Zr2AuBe2 (P4/mbm) by the RPA on formation and cohesion (on r2SCAN's orbitals) → E<sub>coh</sub> (RPA) 4.73 eV atom⁻¹
LiHfPd (P4/nmm) by DFT-r2SCAN → D<sub>calc</sub> 9.47 g/cc, energy above the convex hull of competing phases -19 meV per atom, energy of cohesion 4.50 eV atom⁻¹, density of states at the Fermi energy 0.34 per eV per atom
Mg3Se2S (P-3m1) by diffusion Monte Carlo on cohesion (with LDA's fixed nodes) → DMC cohesive energy 3.68 eV atom⁻¹
pyrophanite (MnTiO<sub>3</sub>) (R-3) by DFT-HSE06 → enthalpy of formation -2.75 eV atom⁻¹; vs experimental value: formation enthalpy -1358 kJ/mol (trigonal, 298 K)
Co<sub>2</sub>B(112) slab (I4/mcm) by DFT-r2SCAN → work function 4.46 eV
(C<sub>4</sub>H<sub>4</sub>N<sub>2</sub>)(C<sub>2</sub>I<sub>2</sub>) (P-1) by derived from diffusion Monte Carlo on cohesion (with LDA's fixed nodes) and from the RPA on formation and cohesion (on r2SCAN's orbitals) → RPA underestimation of the cohesive energy 0.28 eV atom⁻¹
Ta<sub>4</sub>Nb<sub>2</sub>C<sub>5</sub> (C2/m) by r2SCAN+DMFT at 600 K with a fixed double counting, paramagnetic → charge gap of the paramagnetic DMFT solution 0.0 eV, DMFT mass enhancement 1.03, DMFT instantaneous local magnetic moment 1.649 μB
Ti<sub>5</sub>N<sub>2</sub> (C2/c) by DFT-r2SCAN → total magnetic moment per atom 0.00 μB/atom
Fe<sub>2</sub>CoAl(011) slab (Immm) by DFT-r2SCAN → surface energy per unit area 2.49 J/m²
MoNiSi(012) slab (Pnma), spin-paired calculation by DFT-r2SCAN → work function 4.56 eV
BaCd<sub>2</sub>O<sub>3</sub> (Pmmn) by r2SCAN+rVV10 → V/N 15.8 Å^3/atom
CeFe4B4 (No. 86) by DFT-r2SCAN → V/N 10.6 Å^3/atom
LiAgO<sub>2</sub> (P2<sub>1</sub>/c) by DFT-r2SCAN → incompressibility 75 GPa
PdP<sub>2</sub> (C2/c) by DFT-r2SCAN → total magnetic moment per atom 0.00 μB/atom
zincblende HgTe by r2SCAN+rVV10 → shear modulus G 13.2 GPa, modulus of elasticity in tension 36 GPa; vs experimental value: shear modulus 14.6 GPa (290 K, Hill average from single-crystal stiffnesses), Young's modulus 39.4 GPa (290 K, Hill average from single-crystal stiffnesses)
CsKTe<sub>3</sub> (Cmc2<sub>1</sub>) by DFT-HSE06 → V/N 43.9 Å^3/atom
wurtzite-stannite Cu<sub>2</sub>ZnSiS<sub>4</sub> by r2SCAN+rVV10 → V/N 17.7 Å^3/atom; vs experimental value: volume 18.26 Å³/atom (296 K, diffraction)
Mg<sub>2</sub>MnGa<sub>3</sub> (Cmcm) by DFT-r2SCAN → shear modulus G 41 GPa, modulus of elasticity in tension 102 GPa
Cs<sub>2</sub>Li<sub>2</sub>GeO<sub>4</sub> (P-1) by DFT-r2SCAN → enthalpy of formation -1.98 eV atom⁻¹
CaAs2P (P-1) by r2SCAN+rVV10 → incompressibility 51 GPa
Ho<sub>4</sub>InSe<sub>2</sub>(023) slab (Cmcm) by r2SCAN+rVV10 → surface energy per unit area 1.08 J/m²
rutile SnO<sub>2</sub> by the RPA on formation and cohesion (on r2SCAN's orbitals) (remark: from white Sn) → formation energy E<sub>f</sub> at the RPA level -1.96 eV atom⁻¹; vs experimental value: formation enthalpy -2.006 eV/atom (tetragonal, 298 K)
NaIrS<sub>2</sub> (R-3m) by DFT-HSE06 → calculated minimum direct energy gap 2.29 eV
La3YO6 (R-3) by DFT-r2SCAN → enthalpy of formation -3.73 eV atom⁻¹